DFT results

According to r²SCAN+rVV10, C14H10O4S2 in C2/c has a volume per atom of 10.3 Å3/atom.
According to DFT (r2SCAN), Y12Co5Al in Immm, orthorhombic has a volume per atom of 24.7 Å3/atom.
At the DFT (r2SCAN) level, LiAlB2O5 in C2/c shows a volume per atom of 11.2 Å3/atom.
At the DFT (r2SCAN) level, Sr3Mg7Ag4 in C2/m, monoclinic shows a volume per atom of 25.6 Å3/atom.
At the DFT (r2SCAN) level, HfV2Ni4As4 in Pm shows a volume per atom of 14.6 Å3/atom.
According to DFT (r2SCAN), VPd12Cu3 in P4/mmm, tetragonal has a volume per atom of 14.2 Å3/atom.
At the DFT (r2SCAN) level, Ba3(CN2)2 in Immm, orthorhombic shows a volume per atom of 19.1 Å3/atom.
At the DFT (r2SCAN) level, La3Cu in Pnma, orthorhombic shows a volume per atom of 31.9 Å3/atom.
At the r²SCAN+rVV10 level, AgBiSe2 in I41/amd, tetragonal shows a volume per atom of 24.6 Å3/atom. In the lab, AgBiSe2 (R-3m) shows a volume of 24.77 Å³/atom (diffraction).
At the DFT (r2SCAN) level, La6MgAl5 in Cmmm, orthorhombic shows a volume per atom of 28.3 Å3/atom.
At the r²SCAN+rVV10 level, CsAlP2S7 in C2 shows a volume per atom of 24.8 Å3/atom.
At the DFT (r2SCAN) level, Ag2MgF8 in P21/c, monoclinic shows a volume per atom of 13.3 Å3/atom.